DFT results

| Crystal | Space group | System | Functional | Remark | Result | measured |
|---|---|---|---|---|---|---|
| Zr₃N | R3̄c | - | r2SCAN | - | electronic density of states at the Fermi level N(EF) 0.759 states/eV per atom | - |
| Mg₂PtPd | Fm3̄m | -1% [111] uniaxial strain | r2SCAN | - | theoretical band gap 0.00 eV | - |
| shandite-type Rh₃Pb₂Se₂ | - | at a pressure of 8 GPa | PBE | - | electronic density of states near the Fermi level (within about 0.2 eV) 0.466 states/eV per atom | - |
| Au₂CuIn₃Sn₆ | P3m1 | - | PET-OMat-S (machine-learned potential) | - | elastic stiffness coefficient c44 14.28 GPa | - |
| Sr₂SO | P4/mmm | - | PBEsol | - | formation enthalpy -2.27 eV per atom | - |
| Cd3SSeTe | P3m1 | - | HSE06 | - | theoretical band gap 0.87 eV | - |
| Ge₂VSbTe₅ | P3m1 | - | HSEsol | - | maximum spin magnetic moment on a single atom 2.118 μ_B | - |
| Li₂AgSb | Cmcm | ε_biax = +2.4% in the (001) plane, all other strains zero | PBE | - | theoretical band gap 0.30 eV | - |
| bcc Fe | Im-3m | - | WC | - | electronic density of states near the Fermi level (within about 0.2 eV) 0.945 states/eV per atom; average electron speed at the Fermi level 4.251 10⁵ m/s; spin polarization around the Fermi energy 42.82 %; maximum spin magnetic moment on a single atom 2.099 μ_B | ordered moment = 2.18 μB (for Fe, spin moment, 3d plus 4s, neutron diffraction) |
| Zn6S5Se | P3m1 | -1.5% biaxial strain in the (0001) plane | PET-OMat-S (machine-learned potential) | - | average volume per atom 20.3 Å3/atom | - |
| α-gallium nitride | - | ε_biax = +1% in the (0001) plane, all other strains zero | HSE06@PBE | - | theoretical band gap 3.06 eV | unstrained GaN (2H, P63mc): band gap = 3.5 eV (2 K, gap at Gamma) |
| Sr2MgWO6 | I4/m | - | PET-MAD-S 1.6 (machine-learned potential) | - | average volume per atom 12.4 Å3/atom | - |
| ordered Ga₁.₅Al₀.₅O₃ | Cm | (010) biaxial strain, ε = -1.5% | GFN1-xTB (tight binding) | - | average volume per atom 10.8 Å3/atom | - |
| Ta4C3N | Fmm2 | - | PBEsol | - | longest center-to-vertex distance in the N coordination polyhedron 2.268 Å | - |
| iridium monosilicide | Pm3̄m | constrained to the CoSi lattice | MACE-MPA-0 (machine-learned potential) | without LO-TO splitting | maximum zone-center phonon frequency (no LO-TO splitting) 348 cm⁻¹ | - |
| aluminum tantalate | I4₁/amd | - | PBEsol | - | average volume per atom 10.6 Å3/atom | AlTaO4 (C2/m): volume = 11.73 Å³/atom (diffraction) |
| Nb₅P₆ | P6₃/mcm | - | PBEsol | - | electronic density of states near the Fermi level (within about 0.4 eV) 0.473 states/eV per atom | - |
| MnCo | Pm3̄m | - | optB86b-vdW | - | θD from elastic constants 531.4 K | - |
| La₂FeAlO₆ | P4/mmm | - | WC | - | electronic density of states near the Fermi level (within about 0.2 eV) 0.259 states/eV per atom; spin polarization around the Fermi energy -57.38 % | - |
| Ni2GeSi | Pmn21 | -1.2% uniaxial strain along [001] | PET-OMat-S (machine-learned potential) | - | average volume per atom 12.8 Å3/atom | - |
| delta-tantalum nitride | Fm3̄m | - | LDA | without LO-TO splitting | maximum zone-center phonon frequency (no LO-TO splitting) 415 cm⁻¹ | - |
| HfWC2 | R-3m | +2.4% biaxial strain in the (11-20) plane | r2SCAN | doubtful | strain energy 25.71 meV/atom | - |
| ordered Mg₀.₅Zn₀.₅Se | R3̄m | -2% [0001] uniaxial strain | PET-OMat-S (machine-learned potential) | - | average volume per atom 20.0 Å3/atom | - |
| ZnSnPAs | P3m1 | - | PBEsol | - | formation enthalpy -0.13 eV per atom | - |